* ordered Zr0.5Ti0.5Si in Pmn21: DFT-PBEsol heat of formation -0.92 eV atom⁻¹
* Sr2OI2 in Ibam: DFT-PBE atomic volume 33.0 Å³/atom; vs lab value: volume 31.09 Å³/atom (173 K, diffraction)
* W2Mo2GeSi7 in Pm: DFT-PBE DOS within ~0.4 eV of E_F 0.135 states/eV per atom
* Sc6In2GaN9 in P-31m, neutral N vacancy (site 3 of 3), 36-atom cell, from the pure elements: DFT-PBEsol (remark: doubtful: it includes the strain energy of another functional's geometry) defect formation energy 3.96 eV
* NbTaK2O6 in Fm-3m, neutral Nb-site vacancy (V_{Nb}), 40-atom cell, from the pure elements: rSCAN (remark: doubtful: it includes the strain energy of another functional's geometry) defect formation energy 18.85 eV
* ordered MoS1.5Se0.5 in Cm, ultrathin sheet, 2 layers: PET-OMat-S+D3(BJ) (machine-learned potential) cleaving energy 0.52 J/m2
* Ni4Pd2PtFe in P4mm, neutral Pd-site vacancy (V_{Pd}), 32-atom cell, from the pure elements: SevenNet-l3i5 (machine-learned potential) defect formation energy 0.89 eV
* W7Ti in P2/m, vanadium atom occupying a Ti lattice site, 1 in 4: DFT-PBE DOS within ~0.4 eV of E_F 0.483 states/eV per atom
* ordered Mg0.25Zn0.75S in P3m1, neutral S-site vacancy (V_{S}) (site 3 of 4), under +1% of biaxial strain in the (0001) plane, 32-atom cell: HSE06@PBE calculated width of the largest electronic gap close to E_F 2.647 eV, calculated E_LUMO − E_HOMO 2.647 eV; vs lab value: Mg0.25Zn0.75S (alloy, P63mc): band gap 3.95 eV (film, 300 K, optical transmission)
* Pb2Cs2Cl3IBr2 in Pmm2: hybrid DFT (HSE06) calculated VBM–CBM gap 2.21 eV
* NbAlO4 in Pbcn: DFT (r2SCAN) atomic volume 10.0 Å³/atom
* Mo2W2SSe7 in P3m1, neutral S self-interstitial (S_{i}), 36-atom cell: PBE+D3(BJ) greatest distance moved by any host atom 1.464 Å
* ordered Si0.5Sn0.5 in P-6m2, (0001)-oriented surface, 20.9 Å film, hydrogen-capped: DFT-PBEsol CBM depth below vacuum 4.12 eV
* InBPSb in P3m1, (11-20)-oriented surface, 5.9 Å film: PBE+D3 CBM depth below vacuum 4.43 eV
* Ti in Fm-3m, (001) surface, 10.1 Å film: DFT-PBEsol DOS within ~0.2 eV of E_F 1.930 states/eV per atom
* NbHfCN in R3m: MACE-MPA-0 (machine-learned potential) atomic volume 11.5 Å³/atom